Simulation summary

When BGa2NP2 [Cm] is calculated with PBEsol, the cell volume per atom is 14 Å^3/atom.

Experimentally, unstrained Li2O (Fm-3m) has a volume of 8.18 Å³/atom (diffraction). We ran PBEsol on α-Li2O (+0.8% isotropic strain within the (110) plane) and found that its cell volume per atom is 8 Å^3/atom.

We ran r2SCAN on Cd3MgS2Te2 [P3m1] (at 6 GPa) and found that its cell volume per atom is 27 Å^3/atom.

Measurements on unstrained O4WZn (P2/c) find a volume of 11.03 Å³/atom (diffraction). When wolframite-type O4WZn (+1.2% [001] uniaxial strain) is calculated with PBEsol, the cell volume per atom is 11 Å^3/atom.

We ran HSE06 on Pb5Se6Sn [P-3m1] and found that its cell volume per atom is 29 Å^3/atom.

When BaHfSb2 [R-3m] is calculated with r2SCAN, the cell volume per atom is 32 Å^3/atom.

Measurements on unstrained TiAu (Pm-3m) find a volume of 17.23 Å³/atom (diffraction). We ran r2SCAN on B19 TiAu [Pmma] (-1% biaxial strain in the (100) plane) and found that its cell volume per atom is 17 Å^3/atom.

When AlF9Sc2 [P-3m1] (-0.8% isotropic strain within the (0001) plane) is calculated with r2SCAN, the cell volume per atom is 15 Å^3/atom.